DFT results

Crystal  Symmetry  System  Theory  Remark  Result  observed
3R-tantalum disulphide  -  -  HSEsol  -  theoretical band gap 0.00 eV  -
Sr2OIBr  Ima2  -  HSE06  -  theoretical band gap 4.62 eV  -
Al3Mn4Si  P4/mmm  biaxially strained by +2.25% in the (001) plane  PBEsol+SOC  -  net moment 0.77 μB per atom  -
AuTi6Te2  P-62m  -  HSE06  doubtful: the average over energy may be far from the value at the Fermi level itself, and can even change the other way  density of states within about 0.2 eV of the Fermi level 0.318 states/eV per atom  -
GaAlAg2S2Te2  P1  -  HSE06  -  energy of formation -0.57 eV per atom  -
Co3CdN  Pm-3m  -  PBEsol  -  density of states within about 0.2 eV of the Fermi level 1.006 states/eV per atom; spin polarisation near the Fermi level -44.98 %; largest spin moment on one atom 0.994 μB  -
AlCu4  C2/m  -  PBEsol  -  resistivity at 300 K 3.8 μΩ cm  -
W2InCsO8  P-3m1  ε_biax = -3% in the (10-10) plane, all other strains zero  PBEsol  -  theoretical smallest direct gap 4.646 eV  -
CaTe3  Aea2  -  mTASK  -  mean electron mass 0.35 electron masses  -
ReBa2KO6  Fm-3m  -  vdW-DF-cx  -  mean electron mass 0.86 electron masses  -
AuY2LiO2Te2  P-4m2  uniaxial [100] strain of +0.8%  PBEsol  without LO-TO splitting  top optical phonon 468 cm⁻¹  -
Pd2In  R3m  -  PET-OMAD-S (machine-learned potential)  -  energy of formation -0.25 eV per atom  Pd2In (Pnma): formation enthalpy -181.2 kJ/mol (powder, 320 K, liquid-tin solution calorimetry)